DFT (PBEsol) gives the MgBeO$_2$ (11$\bar{2}$0) surface in P3m1 (slab thickness = 4.5 Å) an ionisation energy of 5.48 eV.
HSE06@PBE gives the (11-20) surface of PbCdS2 in R-3m (4.0 Å film) an ionisation energy of 5.67 eV.
DFT (PBE) predicts that the (11-20) surface of Y2Pt2BiSb in R3m (4.7 Å film) has a mean nearest-neighbour distance of 2.716 Å, a vertical distance between the film's topmost and bottommost nuclei of 2.827 Å and a smallest interatomic separation of 2.643 Å.
DFT (PBE) gives a neutral Bi-on-Fe antisite defect (Bi$_\text{Fe}$) in BiFeO$_2$S in P4mm (30 atoms per supercell) a net spin magnetic moment per cell of 5 Bohr magnetons and a maximum site-projected spin moment of 3.378 Bohr magnetons.
HSEsol predicts that a 2D sheet of BN has an ionisation energy of 6.69 eV.
DFT (PBEsol) predicts that TaAs$_2$ in C2/m has an atomic volume of 17.7 Å3/atom.
In experiments on bulk AuIn (phase not stated), the band gap is 0 eV (a metal, no gap). DFT (PBE) gives the (110) surface of AuIn in P4/mmm (10.7 Å film) a calculated energy band gap of 0.00 eV.
When SiO2 (quartz, P3121) is measured, the mean surface energy is 0.78 J/m² (powder). rSCAN gives the α-quartz SiO$_2$ (0001) surface (slab thickness = 5.5 Å) (remark: doubtful: it includes the strain energy of another functional's geometry) a surface energy per unit area of 2.55 J/m^2.
Experimentally, Al0.5In0.5P (alloy, F-43m) has a smallest direct gap of 2.69 eV (film, 5 K). HSE06 hybrid DFT predicts that the CuPt-ordered InAlP$_2$ (11$\bar{2}$0) surface in R3m (slab thickness = 8.1 Å) has a calculated energy band gap of 2.18 eV.
MACE-MPA-0 (machine-learned potential) gives Si$_2$GeO$_6$ in C2 a largest normal-mode wavenumber at the simulation cell's Brillouin-zone center of 1084 1/cm and a ΔE$_{mix}$ vs. P3221 SiO$_2$ and P3221 GeO$_2$ of 8.072 meV atom⁻¹.
MACE-MPA-0 (machine-learned potential) predicts that Nb$_3$W$_5$ in Im$\bar{3}$m has a ΔH$_{mix}$ from the Im$\bar{3}$m end members Nb and W of -50.99 meV atom⁻¹, a Voigt-Reuss-Hill Poisson ratio ν$_{VRH}$ of 0.339, an aggregate compressional wave velocity V$_P$ of 5.497 km/s, a transverse acoustic velocity v$_T$ in polycrystalline form of 2.714 km/s and a Debye temperature from elastic wave velocities of 354.4 K.
In the lab, HfN (Fm-3m) shows a work function of 3.7 eV. DFT (PBE) gives the (001) surface of rock-salt HfN in Fm-3m (11.3 Å film) a workfunction of 2.28 eV.
r2SCAN meta-GGA gives N-site C (C$_\text{N}$) (next to 3 In and 3 Sc) in Sc$_2$InN$_3$ in P$\bar{3}$m1 (1 of 12 replaced) (remark: doubtful: it includes the strain energy of another functional's geometry) a substitution energy E$_{sub}$ of 3.69 eV.
DFT (PBEsol) gives the Ta$_2$O$_5$ (010) surface in Pmmn (slab thickness = 6.6 Å) (remark: doubtful: it includes the strain energy of another functional's geometry) a surface energy per unit area of 0.90 J/m^2.
DFT (PBEsol) predicts that the Au$_3$Bi (100) surface in Pmmn (slab thickness = 4.6 Å) (remark: doubtful) has a mean density of states in a window of roughly ±0.2 eV centred on E$_F$ of 0.314 states/eV per atom.
DFT (PBEsol) gives a neutral Cl interstitial (Cl$_\text{i}$) in Li$_2$AgCl$_3$ in Immm (30 atoms per supercell) a largest displacement magnitude among host-lattice atoms of 1.159 Å.